First-principles data

According to revTPSS, Ta2V3C5 in P-6m2, no. 187 (on the lattice of Ta2Nb3C5) has a net magnetic moment of 0.29 μB/atom.

According to rev-vdW-DF2, PbGe2SnTe5 in P3m1, no. 156 (P3m1 order with 10% unlike pairs) has a density of states within about 0.4 eV of the Fermi level of 0.537 states/eV per atom and an energy relative to the P3m1 order with 20% unlike pairs of 5.032 meV/atom.

At the PET-MAD-S 1.6 (machine-learned potential) level, Au2Ga2S3Se in Pm, no. 6 shows a volume of 19.2 Å³/atom.

According to PBEsol, gamma-TaNO (+0.8% uniaxial strain along [100]) (remark: doubtful) has a hole mass (harmonic mean over directions) of 1.085 m_e.

At the PET-OMat-S (machine-learned potential) level, Hf2CN in C2/m, no. 12 shows a volume of 12.1 Å³/atom.

At the PBE+D3(BJ) level, LiZr4N4Cl4 in R-3m, no. 166 (-1.5% biaxial strain in the (0001) plane) shows an energy relative to the unstrained cell of 6.455 meV/atom and a mean in-plane stress, positive in tension of -4.139 GPa.

At the LDA level, Ni3Sn2Sb2 in C2/m, no. 12 (-3% uniaxial strain along [001]) shows a calculated band gap of 0.00 eV.

According to r2SCAN0, AgPO3 (silver metaphosphate) in R3m, no. 160 has a calculated band gap of 4.02 eV.

According to MACE-MPA-0 (machine-learned potential), Na4TeO5 in P-1, no. 2 (+3.6% biaxial strain in the (001) plane) has a volume of 13.7 Å³/atom. Experimentally, unstrained Na4TeO5 (P-1) has a volume of 11.88 Å³/atom (diffraction).

According to PBEsol, PtNiCo3 in P3m1, no. 156 has a volume of 12.5 Å³/atom.

At the PBEsol level, InScO3 in R32, no. 155 shows a volume of 12.2 Å³/atom.

At the PBE level, MgNi6P4 in P-6m2, no. 187 shows a volume of 12.0 Å³/atom.